With PET-MAD-S 1.6 (machine-learned potential), we obtain for Y2RhSn in #11 a bulk modulus B_0 of 72 GPa.
With PBEsol, we obtain for IrRhZnAl in #216 a bulk modulus B_0 of 228 GPa.
With PBEsol, we obtain for CoCuIn3 in #156 a bulk modulus B_0 of 102 GPa.
Calculations on Al3BAs3P in #8 with r2SCAN yield a bulk modulus B_0 of 89 GPa.
With SevenNet-l3i5 (machine-learned potential), we obtain for ordered Hf0.5Ti0.5O2 in #109 a bulk modulus B_0 of 210 GPa. Experimentally, Hf0.5Ti0.5O2 (columbite-type (alpha-PbO2), disordered cations, Pbcn) has a bulk modulus of 147 GPa (ceramic, 300 K, high-pressure x-ray diffraction).
With PBEsol, we obtain for FeMn2Pd2Ni3 in #10 (remark: not the ground state) a bulk modulus B_0 of 180 GPa.
Calculations on Ti4MoBi in #12 with PBEsol yield a bulk modulus B_0 of 131 GPa.
With rev-vdW-DF2, we obtain for BeSe in #164 a bulk modulus B_0 of 36 GPa. As measured, BeSe (F-43m) has a bulk modulus of 92.2 GPa.
With PBEsol, we obtain for MoCo4 in C2/m a bulk modulus B_0 of 250 GPa.
Calculations on HfZrIrW3 in #160 with MACE-MPA-0 (machine-learned potential) yield a bulk modulus B_0 of 244 GPa.
With PET-OMat-S (machine-learned potential), we obtain for Fe3Ni2Pd3 in #65 a bulk modulus B_0 of 138 GPa.
With EAM (force field), we obtain for Ni6Fe4CoPt in P1 a bulk modulus B_0 of 166 GPa.
Calculations on La4PtCu3 in #25 with PBEsol yield a bulk modulus B_0 of 59 GPa.
With Stillinger-Weber (force field), we obtain for ZnCd4SeSTe3 in Cm a bulk modulus B_0 of 51 GPa.
Calculations on PtPd2Ag3 in #164 with HSE06 yield a bulk modulus B_0 of 137 GPa.
With r2SCAN, we obtain for HfTe4 in P4/mcc a bulk modulus B_0 of 29 GPa.
With PET-MAD-S 1.6+D3(BJ) (machine-learned potential), we obtain for Hf2SnS5Se in #8 a bulk modulus B_0 of 34 GPa.
With HSE06, we obtain for CsRb2Au3SbAs in #160 a bulk modulus B_0 of 18 GPa.
Calculations on AuAg4Al in #65 with PBEsol yield a bulk modulus B_0 of 128 GPa.
Calculations on NbMo2Pt2Si6 in Cm with r2SCAN yield a bulk modulus B_0 of 193 GPa.
With MACE-MPA-0 (machine-learned potential), we obtain for Zr5AgIn4 in #123 a bulk modulus B_0 of 98 GPa.
Calculations on Nb6Mo5Ge in #71 with PBEsol yield a bulk modulus B_0 of 221 GPa.
Calculations on In3Al2N4As in #160 with PET-MAD-S 1.6 (machine-learned potential) yield a bulk modulus B_0 of 126 GPa.
With EAM (force field), we obtain for Pt3Au in #221 a bulk modulus B_0 of 173 GPa.